DFT results

With HISS, we obtain for Sb1 Se3 Sm4 [I4/mmm] (-1% biaxial strain parallel to (001)) (remark: doubtful: the cells may be in different spin or electronic states, so their differences needn't come from the stated change) a net spin moment of 2.88 μB/atom.
Calculations on the Mg-Sc-Ir compound MgScIr4 [F-43m] with optB88-vdW yield a near-Fermi-level density of states (DOS, window half-width ≈ 0.2 eV) of 0.915 states/eV per atom.
With GGA-PBEsol, we obtain for KCdFBrCl [Cm] an electron effective mass m* of 0.42 m_0.
With r²SCAN0, we obtain for B2 Ca1 F8 [P-3m1] (-0.8% biaxial strain parallel to (0001)) a calculated minimum vertical band gap of 11.69 eV.
Calculations on F1 N1 S1 [P-421c] (at p = 1 GPa) with r²SCANh yield a calculated minimum vertical band gap of 4.750 eV and a median of the energy distribution of optical transitions of 9.925 eV.
With GGA-PBEsol, we obtain for Cu1 S1 Sb1 Si1 [R3m] (remark: without LO-TO splitting) a top zone-centre optical mode of 528 1/cm.
With GGA-PBEsol, we obtain for the Rh-Pt compound RhPt3 [Pm-3m] (+2.4% biaxial strain parallel to (001)) a near-Fermi-level density of states (DOS, window half-width ≈ 0.2 eV) of 1.803 states/eV per atom, a mean Fermi speed of 3.388 10⁵ m/s, an E(ε) − E(0) of 15.35 meV/atom and a mean in-plane stress σ∥ (positive = tensile) of 6.575 GPa.
Calculations on the nickel cobalt silicide Ni6CoSi7 [P4/mmm] (-1% biaxial strain parallel to (100)) with HSE06 yield a near-Fermi-level density of states (DOS, window half-width ≈ 0.4 eV) of 0.216 states/eV per atom, an E(ε) − E(0) of 0.493 meV/atom and a mean in-plane stress σ∥ (positive = tensile) of -0.168 GPa.
With MS-PBEl, we obtain for the Ni-Al compound Ni4Al [I4/m] a near-Fermi-level density of states (DOS, window half-width ≈ 0.2 eV) of 1.429 states/eV per atom.
With mBJ, we obtain for monoclinic SrBiO3 (-1.5% biaxial strain parallel to (010)) a lowest photon energy hν with α ≥ 10 μm⁻¹ of 1.587 eV, a reflectance at 589 nm of 19.25 %, a refractive index at a wavelength of 589 nm of 1.234, a k (589 nm) of 1.059, a refractive index at a wavelength of 193 nm of 2.063 and a k (193 nm) of 0.724.
Calculations on Cl2 H5 N1 [Imm2] (+5.4% [010]/[001] shear strain) with r²SCAN+D3(BJ) yield an electron effective mass m* of 0.46 m_0.
Calculations on I1 Ni1 O6 Rb1 [P312] (at p = 6 GPa) with DD-RSH-CAM yield a calculated energy gap of 4.85 eV.
With LDA, we obtain for the Mn-Au-Ni-Al compound MnAuNiAl [Pmmm] (lattice parameters set to MnRhNiAl values) a net spin moment of 0.90 μB/atom.
With GGA-PBEsol, we obtain for the La-Zn-Cu compound La4Zn3Cu [Pmm2] a near-Fermi-level density of states (DOS, window half-width ≈ 0.2 eV) of 1.065 states/eV per atom.
With HSE06, we obtain for the vanadium telluride VTe2 [P63mc] (at p = 0.5 GPa) (remark: doubtful) a largest atomic spin magnetic moment of 1.812 μB.
With PET-OMat-S (machine-learned potential), we obtain for the W-Ni compound WNi7 [P-6m2] an elastic tensor component C44 of 68.35 GPa, a Poisson's ratio (Hill) of 0.327, a vL (polycrystal) of 5.549 km s⁻¹, a polycrystalline shear wave velocity of 2.814 km s⁻¹ and an elastic Debye temperature θD of 418.0 K.
With PBEsol+D3, we obtain for B1 I3 [P63/m] (at p = 8 GPa) a G_Hill of 25.46 GPa, a Young's modulus E in the Hill approximation of 65.14 GPa, an elastic tensor component C11 of 99.37 GPa, an elastic tensor component C12 of 29.04 GPa and an elastic tensor component C13 of 27.55 GPa.
With rev-vdW-DF2, we obtain for Cl5 Sb1 [P63/mmc] (at p = 1.5 GPa) a calculated energy gap of 1.06 eV.
Calculations on Magnéli phase V8O15 with GGA-PBEsol yield an atomic volume of 9.8 Å³ per atom. Measurements on V8O15 (P-1) find a volume of 9.90 Å³/atom (diffraction).
Calculations on the magnesium mercury sulfide MgHg2S3 [Cm] with GGA-PBEsol (remark: doubtful: it relaxed to a cell whose proportions differ from the given one's by over 8%) yield a formation energy from the elements of -0.60 eV per atom.
Calculations on ThPb [R-3m] with r²SCAN+SOC yield a formation energy from the elements of -0.30 eV per atom.
Calculations on the sodium chromium selenide NaCrSe2 [P-3m1] (at p = 4.5 GPa) with PBEsol+DMFT yield a highest long-lived on-site d-electron moment in the paramagnetic (PM) phase of 3.146 μB and a max. d-shell μ_inst of 3.353 μB.
Calculations on Cs2MnBr4 [I4/mmm] (on the lattice of Cs2MnCl4) with HSE06 yield a net spin moment of 0.71 μB/atom.
Calculations on the Ru-Ni-Al compound Ru5NiAl6 [Cmmm] with r²SCAN yield a near-Fermi-level density of states (DOS, window half-width ≈ 0.4 eV) of 0.570 states/eV per atom.